Crystal & Space group & System & Functional & Remark & Result & experiment \\
\hline
TiIr & P4/mmm & -2.4% uniaxial strain along [001], other dimensions held & DFT-r2SCAN & - & mean distance to the nearest neighbour 2.676 Å; shortest distance from Ir to its first shell of neighbours 2.676 Å; longest distance from Ir to its first shell of neighbours 2.920 Å & - \\
TlGaSeTe & P-6m2 & - & rev-vdW-DF2 & - & volume 30.6 Å³ per atom & - \\
LuIn₂ & P6/mmm & - & DFT-PBEsol & - & energy of formation -0.37 eV per atom & - \\
C₃H₃IN₂O₃ & P2₁/m & at p = 1.5 GPa & HSE06+D3(BJ) & without LO-TO splitting & top optical phonon 3233 cm⁻¹ & - \\
copper thiophosphate & P-43m & - & DFT-PBEsol & - & longitudinal speed of sound in a polycrystal 5.688 km/s; transverse speed of sound in a polycrystal 2.785 km/s; elastic Debye temperature 364.1 K & - \\
MnNi₆Cu & P4/mmm & - & DFT-HSE06 & - & net moment 1.05 μB per atom & - \\
Hg₂GeSe₄ & I-42m & - & PET-OMAD-S (machine-learned potential) & - & volume 27.7 Å³ per atom & Hg2GeSe4 (I-4): volume 25.87 Å³/atom (150 K, diffraction) \\
HfTa4C3N & Cm & +1% uniaxial strain along [100], other dimensions held & DFT-r2SCAN & - & density of states within about 0.2 eV of the Fermi level 0.418 states/eV per atom; energy relative to the unstrained cell 1.719 meV/atom; uniaxial stress, positive in tension 4.511 GPa & - \\
MnCoNiAu₆ & Cm & - & SevenNet-0 (machine-learned potential) & - & shear modulus (Hill average) 21.94 GPa; Young's modulus (Hill average) 62.23 GPa; Poisson's ratio (Hill average) 0.418; longitudinal speed of sound in a polycrystal 3.202 km/s; transverse speed of sound in a polycrystal 1.199 km/s; elastic Debye temperature 159.5 K & - \\
AlSc₆InN₈ & C2/m & - & PET-OMat-S+D3(BJ) (machine-learned potential) & - & bulk modulus 205 GPa & - \\
CsIBr & Cm & - & MS1 & - & calculated band gap 1.74 eV & - \\
W₃Pt & Pm-3n & - & DFT-PBEsol & - & volume 15.5 Å³ per atom & - \\
Sn₃Cd₄SeTe₆ & C2/m & same cell size and shape as Sn₃Ge₄SeTe₆ & DFT-r2SCAN & - & density of states within about 0.4 eV of the Fermi level 0.169 states/eV per atom & - \\
C32H34N2O2Se2 & P-1 & - & r2SCAN+D3(BJ) & - & hole mass (harmonic mean over directions) 4.258 m_e & - \\
Hf₂GeSiO₈ & P2/m & same cell size and shape as Hf₂SnSiO₈ & TPSS & - & calculated smallest direct gap 1.610 eV & - \\
LuGeSi & Cmcm & - & LDA+U & - & density of states within about 0.2 eV of the Fermi level 0.362 states/eV per atom & - \\
Cd₂Zn₃Ga₃ & R32 & +1% equibiaxial strain in (0001) & DFT-r2SCAN & doubtful & density of states within about 0.2 eV of the Fermi level 0.324 states/eV per atom & - \\
Y2GaAl4Si & Amm2 & -1.5% biaxial strain in the (001) plane & DFT-r2SCAN & - & lattice constant a 4.485 Å; lattice constant b 6.017 Å; lattice constant c 11.15 Å; density 4.233 g/cm³; mean distance to the nearest neighbour 2.742 Å; shortest distance from Al to its first shell of neighbours 2.603 Å & - \\
C₇H₆N₄Te₃ & P-1 & - & HSE06+D3 & - & mean electron mass 1.05 electron masses & - \\
Ag2CuAl4 & R3m & -1% biaxial strain in the (0001) plane & MACE-MPA-0 (machine-learned potential) & - & energy relative to the unstrained cell 1.371 meV/atom; mean in-plane stress, positive in tension -1.425 GPa & - \\
WMoCo & P3m1 & - & EAM (force field) & - & elastic constant C44 47.77 GPa; Poisson's ratio (Hill average) 0.357; longitudinal speed of sound in a polycrystal 4.088 km/s; transverse speed of sound in a polycrystal 1.926 km/s; elastic Debye temperature 259.6 K & - \\
InB₄P₅ & R3m & - & PET-MAD-S 1.6 (machine-learned potential) & - & elastic constant C11 266.2 GPa; elastic constant C12 66.21 GPa; elastic constant C13 12.51 GPa; elastic constant C33 64.87 GPa; elastic constant C44 -28.82 GPa & - \\
AgAsF₄ & P4/mmm & - & vdW-DF-C09 & - & mean electron mass 0.47 electron masses & - \\
demicheleite-(Br) (bismuth sulfobromide) & - & +3.6% equibiaxial strain in (010) & GLLB-SC & - & hole mass (harmonic mean over directions) 1.188 m_e & - \\